Computed values

SevenNet-l3i5 (machine-learned potential) predicts that NaInO<sub>2</sub> (R-3m, #166) has a V/N of 12.9 Å^3/atom.
GGA-PBEsol predicts that zinc-blende InP (F-43m, #216) has a bulk modulus K of 67 GPa. Experiment gives it a bulk modulus of 71.1 GPa (zincblende, 300 K, derived from measured elastic constants, ultrasonic wave velocity).
GGA-PBEsol gives ZrVC2 (R3m) (on the lattice of ZrSiC2) a density of states N(E) averaged over approximately E<sub>F</sub> ± 0.2 eV of 0.586 states/eV per atom and an average band velocity magnitude at E<sub>F</sub> of 2.803 10⁵ m/s.
GGA-PBEsol gives ZrNb2C3 (P-3m1) (on the lattice of TaNb2C3) a room-temperature resistivity of 17.5 micro-ohm cm.
GGA-PBE predicts that Ba<sub>3</sub>PbSe<sub>4</sub> (Pm-3m, #221) has a VRH shear modulus G of 20.87 GPa, an isotropic Young's modulus in the Voigt–Reuss–Hill (VRH) scheme of 52.84 GPa, a Voigt-Reuss-Hill Poisson ratio ν<sub>VRH</sub> of 0.266, a longitudinal sound velocity v<sub>l</sub> (polycrystalline) of 3.449 km s⁻¹, an aggregate shear-wave velocity V<sub>S</sub> of 1.948 km s⁻¹ and a Debye temperature from elastic constants of 196.7 K.
optB88-vdW predicts that GaAl<sub>2</sub>NP<sub>2</sub> (P3m1, #156) has a calculated direct gap E<sub>g</sub>,dir of 0.218 eV.
PET-OMat-S (machine-learned potential) gives zinc-blende ZnSe (F-43m) a V/N of 23.6 Å^3/atom. In experiments on it, the volume is 22.76 Å³/atom (diffraction).
PET-OMAD-S (machine-learned potential) gives zinc-blende ZnS (F-43m, #216) (-2% isotropic strain within the (001) plane) a strain energy of 4.520 meV per atom and an average in-plane stress (tensile positive) of -1.925 GPa.